DFT results

According to PBE, the chalcopyrite LiInTe2 (110) surface (6.9 Å thick layer) has a computed energy band gap of 1.66 eV. When bulk LiInTe2 (tetragonal, I-42d) is measured, the band gap is 1.5 eV (direct).
At the PBEsol level, a (111)-oriented film of Cu (~10 Å thick, outermost Cu replaced by Ir) shows a computed energy band gap of 0.00 eV.
At the HSE06 level, the K4ZnP2 (11-20) surface (space group R-3m) (11.3 Å thick layer) shows a computed energy band gap of 1.10 eV.
At the LAK level, ordered Sc0.6In0.4N (space group C2/m) shows a computed energy band gap of 1.80 eV.
According to PBE0@PBE, CaCdAsI (space group Pmm2) has a computed energy band gap of 2.37 eV.
According to PBE, the PbS2 (100) surface (space group I4/mcm) (9.1 Å thick layer) (remark: doubtful: the gap is so narrow that the bands may be crossed or inverted) has a computed energy band gap of 0.04 eV.
According to HSE06, CuInSSe (space group R3m) has a computed energy band gap of 0.32 eV. When CuInSSe (alloy, I-42d) is measured, the band gap is 1.2 eV.
According to r2SCAN+D3(BJ), a two-dimensional crystal of CdI2-type MgI2 (2 layers thick) has a computed energy band gap of 4.26 eV.
According to PBE, a two-dimensional crystal of GeSe has a computed energy band gap of 0.85 eV.
At the HSE06@PBE level, MgZn2Cd3O6 (space group C2) shows a computed energy band gap of 1.81 eV.
At the HSE06@PBE level, Ga2Se2S (space group P1) shows a computed energy band gap of 1.93 eV.
According to PBE+D3(BJ), a two-dimensional crystal of HfSn2S6 (space group C2/m) (2 layers thick) has a computed energy band gap of 0.96 eV.